Simulation summary

KO3Br [R3m] by HSE06@PBE -> calculated band gap E$_g$ 5.01 eV
trigonal AlGa$_2$N$_3$ [P3m1, #156] by DFT-PBEsol -> stiffness matrix element C13 86.66 GPa, stiffness matrix element C33 405.9 GPa, stiffness matrix element C44 93.81 GPa, Poisson's ratio (Hill) 0.262, Vickers hardness predicted by an empirical model 16.49 GPa, longitudinal wave velocity of the polycrystalline aggregate 8.074 km s⁻¹
beta-brass (ZnCu) [Pm$\bar{3}$m, #221], ε$_{biax}$ = -2% in the (111) plane by DFT-PBE -> DOS within ~0.2 eV of E$_F$ 0.238 states/eV per atom, avg. Fermi velocity v$_F$ 13.07 10⁵ m/s
Al3AsSb2 [P3m1], +1.5% uniaxial strain along [0001] by DFT-PBEsol (remark: without LO-TO splitting) -> highest Γ-point phonon frequency 348 1/cm
hexagonal V$_2$TiCN$_2$ [P$\bar{6}$m2, #187], constrained to the TiW$_2$CN$_2$ lattice by DFT-r2SCAN -> magnetic moment per atom 0.32 μB per atom
cubic NaH [Fm$\bar{3}$m, #225] by DFT-r2SCAN -> average volume per atom 13.8 Å³ per atom; vs experimental value: volume 14.53 Å³/atom (diffraction)
ZnCS3 [R-3c] by MACE-MPA-0 (machine-learned potential) -> stiffness matrix element C44 14.44 GPa, Poisson's ratio (Hill) 0.368, longitudinal wave velocity of the polycrystalline aggregate 5.066 km s⁻¹, S-wave velocity of the polycrystalline material 2.313 km s⁻¹, θ$_D$^el 298.0 K
wurtzite GaN [P63mc], at 4 GPa by PET-MAD-S 1.6 (machine-learned potential) -> average κ$_L$ at 300 K 240.9 W/mK, 300 K lattice thermal conductivity (LTC) transverse to the c axis 237.9 W/mK, c-axis κ$_{lat}$ at 300 K 247.0 W/mK, mean κ$_{lat}$ of the monoisotopic crystal at T = 300 K 326.3 W/mK; vs experimental value: GaN (P63mc): thermal conductivity 2 W/(cm K) (single crystal, 1e+18 carriers per cm³, in the basal plane, 298 K, n-type, laser flash); GaN (P63mc) at ambient pressure: thermal conductivity 200 W/(m K) (along c); GaN (hexagonal, P63mc) at ambient pressure: thermal conductivity 210 W/(m K)
layered LiCoO2 [R-3m] by WC -> calculated band gap E$_g$ 0.89 eV
tetragonal RbN$_2$ [I4/mmm, #139] by DFT-PBEsol -> formation energy from the elements -0.18 eV per atom
AgCuSb2 [P-3m1] by DFT-PBEsol -> bulk modulus 88 GPa
powellite (MoCaO$_4$) by DFT (LDA) -> conduction-band effective mass 2.62 m₀
brucite MgH2O2 [P-3m1] by r2SCAN+D3(BJ) -> conduction-band effective mass 0.45 m₀
cubic HgCsBr$_3$ [Pm$\bar{3}$m, #221] by PBE+D3(BJ) -> average volume per atom 35.2 Å³ per atom; vs experimental value: volume 38.42 Å³/atom (diffraction)
beta-CdH$_2$O$_2$ by r2SCAN+D3(BJ) -> mass density 4.987 g/cm³, mean NN distance 1.236 angstrom, lattice parameter a 3.512 angstrom, unit-cell parameter c 4.565 angstrom, ⟨d⟩ from the Cd site to its 6 NNs 2.312 angstrom; vs experimental value: density 4.79 g/cm³ (hexagonal), a = 3.475, c = 4.67 Å
berndtite (SnS$_2$) [P$\bar{3}$m1, #164], ε$_{biax}$ = -1% in the (0001) plane by PBE+D3(BJ) (remark: doubtful) -> out-of-plane strain ε$_⊥$ for the (0001) orientation 1.055 %
fluorite-type Sn$_2$Pt by DFT-PBE -> DOS within ~0.2 eV of E$_F$ 0.333 states/eV per atom, avg. Fermi velocity v$_F$ 9.106 10⁵ m/s
Cs3RbF4 [Pm-3m] by DFT-PBE -> conduction-band effective mass 0.43 m₀
trigonal HgCd$_2$La$_3$ [P$\bar{3}$m1, #164] by DFT-r2SCAN -> average volume per atom 30.1 Å³ per atom
cubic NaK [Pm$\bar{3}$m, #221] by DFT-PBE -> average volume per atom 53.9 Å³ per atom
half-Heusler CdLiP by WC (remark: without LO-TO splitting) -> highest Γ-point phonon frequency 297 1/cm
marcasite-type FeSe2 [Pnnm], +2% uniaxial strain along [001], other dimensions held by DFT-PBEsol -> mean NN distance 2.335 angstrom, shortest Se–neighbor distance in the first coordination shell 2.335 angstrom, maximum first-shell Se–neighbour separation r$_{max}$ 2.577 angstrom
cubic Zr$_4$CN$_3$ [Pm$\bar{3}$m, #221], constrained to the Ti$_4$CN$_3$ lattice by DFT-PBEsol -> EPC constant λ 0.423, 300 K electron mean free path 14.37 nm
trigonal AlGaInP$_3$ [P3m1, #156], uniaxial strain ∥ [0001]: +2.4% by PET-OMAD-S+D3(BJ) (machine-learned potential) -> strain energy 5.051 meV atom⁻¹, longitudinal stress in uniaxial tension (+) or compression (−) 3.169 GPa
rock-salt NaBr by DFT-PBEsol -> calculated band gap E$_g$ 4.07 eV; vs experimental value: band gap 7.5 eV (NaCl structure)
Pd, pressure: 4 GPa by DFT-PBEsol -> average volume per atom 14.3 Å³ per atom; vs experimental value: Pd (Fm-3m) at ambient pressure: volume 14.75 Å³/atom (diffraction)
KLiSe [P4/nmm], -0.75% biaxial strain in the (110) plane by PET-MAD-S 1.6 (machine-learned potential) -> average κ$_L$ at 300 K 3.828 W/mK, 300 K lattice thermal conductivity (LTC) transverse to the c axis 4.586 W/mK, c-axis κ$_{lat}$ at 300 K 2.313 W/mK, mean κ$_{lat}$ of the monoisotopic crystal at T = 300 K 3.994 W/mK
ZnSe, pressure: 2 GPa by DFT-PBEsol -> Poisson's ratio (Hill) 0.331, longitudinal wave velocity of the polycrystalline aggregate 4.522 km s⁻¹, S-wave velocity of the polycrystalline material 2.275 km s⁻¹, θ$_D$^el 272.4 K; vs experimental value: ZnSe (F-43m) at ambient pressure: longitudinal speed of sound 4.58 km/s, transverse speed of sound 2.46 km/s; ZnSe (cubic, F-43m) at ambient pressure: Debye temperature 273 K (300 K); ZnSe (zinc blende, F-43m) at ambient pressure: Poisson's ratio 0.28
B2 AlTi by DFT-PBEsol -> DOS within ~0.2 eV of E$_F$ 1.159 states/eV per atom, avg. Fermi velocity v$_F$ 2.750 10⁵ m/s
InAlP2 [P3m1], -0.8% biaxial strain in the (0001) plane by HSE06@PBE -> calculated band gap E$_g$ 2.10 eV; vs experimental value: Al0.5In0.5P (alloy, F-43m): smallest direct gap 2.69 eV (film, 5 K)
tetragonal ZrS [P4/nmm, #129] by DFT-PBE -> DOS within ~0.2 eV of E$_F$ 0.633 states/eV per atom, avg. Fermi velocity v$_F$ 5.163 10⁵ m/s
Nb2VB6 [R-3m] by LDA (VWN) -> DOS within ~0.4 eV of E$_F$ 0.395 states/eV per atom